{"compound": "YPdBi2", "space_group": "P4/nmm", "method": "BLYP", "remark": "doubtful: it includes the strain energy of another functional's geometry", "E_f [eV atom⁻¹]": -0.47}
{"compound": "NbCoCu", "space_group": "Amm2", "system": "Mn(Co) defect (6-fold site), 1 in 12", "method": "r2SCAN", "electronic DOS in a window of about ±0.4 eV centered on the Fermi energy [states/eV per atom]": 0.930, "DOS spin polarization near EF [%]": -9.38, "M_tot per cell [Bohr magnetons]": 27.36, "maximum local spin moment [Bohr magnetons]": 3.323}
{"compound": "ordered ScSe0.2S0.8", "space_group": "R-3m", "system": "Br(Se) defect, 1 in 4", "method": "HSE06", "remark": "doubtful: it includes the strain energy of another functional's geometry", "substitutional energy [eV]": 1.42}
{"compound": "Ba2ThCu2Se5", "space_group": "C2/m", "method": "HSE06", "volume [Å^3/atom]": 27.0}
{"compound": "In7P3AsSb3", "space_group": "Cm", "system": "neutral P(In) defect (site 6 of 7), 42-atom cell", "method": "LDA", "theoretical energy of the lowest unoccupied state relative to the highest occupied state [eV]": 0.000}
{"compound": "FeGe2", "space_group": "I4/mcm", "method": "LDA", "electronic DOS in a window of about ±0.4 eV centered on the Fermi energy [states/eV per atom]": 0.632, "DOS spin polarization near EF [%]": -31.14, "maximum local spin moment [Bohr magnetons]": 1.142, "lab value": "ordered moment 1 μB (for Fe, 4.2 K, approximate)"}
{"compound": "CdTiTeO6", "space_group": "P312", "system": "(11-20) surface, 10.3 Å film", "method": "HSEsol", "theoretical smallest direct gap [eV]": 3.725}
{"compound": "KLaSiSe4", "space_group": "P21", "method": "r2SCAN", "lattice constant a [angstrom]": 6.875, "lattice parameter b [angstrom]": 7.045, "lattice constant c [angstrom]": 9.041}
{"compound": "Mg14AgIn", "space_group": "P4/mmm", "system": "neutral N(i) defect, 32-atom cell", "method": "r2SCAN+SOC", "electronic DOS in a window of about ±0.4 eV centered on the Fermi energy [states/eV per atom]": 0.376}
{"compound": "BaBi2O6", "space_group": "P-31m", "system": "(11-20) surface, 8.4 Å film", "method": "PBEsol", "surface energy σ [J m⁻²]": 0.91}
{"compound": "Cd3HgSe2S2", "space_group": "Amm2", "method": "r2SCAN", "B0 [GPa]": 56}
{"compound": "pyrite-type ZnSe2", "space_group": "Pa-3", "method": "PBEsol", "crystallographic density Dx [g/cm³]": 6.096, "average nearest-neighbor distance [angstrom]": 2.460, "lattice constant a [angstrom]": 6.243, "average bond length from Zn to its 6 closest atoms [angstrom]": 2.621, "lab value": "a = 6.293 Å"}